Calculations on zircon-type O4PSc (T = 300 K) with r²SCAN yield a median free path ℓ of the phonons that carry heat of 29 nm, a median velocity of the phonons responsible for heat conduction of 4.5 km s⁻¹ and a median phonon lifetime (heat-carrying modes) of 5.8 ps. With r²SCAN + SOC, we obtain for positive charge carriers (holes) in Ba2Nb2O7 [Cmc2_1] a Seebeck coefficient (1e+18 cm⁻³ doping, 600 K) of 767 μV K⁻¹, a Seebeck coefficient (1e+19 cm⁻³ doping, 600 K) of 569 μV K⁻¹, a Seebeck coefficient (1e+20 cm⁻³ doping, 600 K) of 369 μV K⁻¹ and a Seebeck coefficient (1e+21 cm⁻³ doping, 600 K) of 164 μV K⁻¹. Calculations on positive charge carriers (holes) in C2N2O2Sr [R3c] with r²SCAN + SOC yield a (S²σ/τ)_max at T = 300 K of 19 ×10¹⁰ W/(m K² s), a (S²σ/τ)_max at T = 600 K of 15 ×10¹⁰ W/(m K² s) and a (S²σ/τ)_max at T = 900 K of 16 ×10¹⁰ W/(m K² s). With r²SCAN, we obtain for LiNbO6W [P-42_1m] an atomic volume of 11.3 A^3/atom. When it is measured, the volume is 11.29 Å³/atom (diffraction).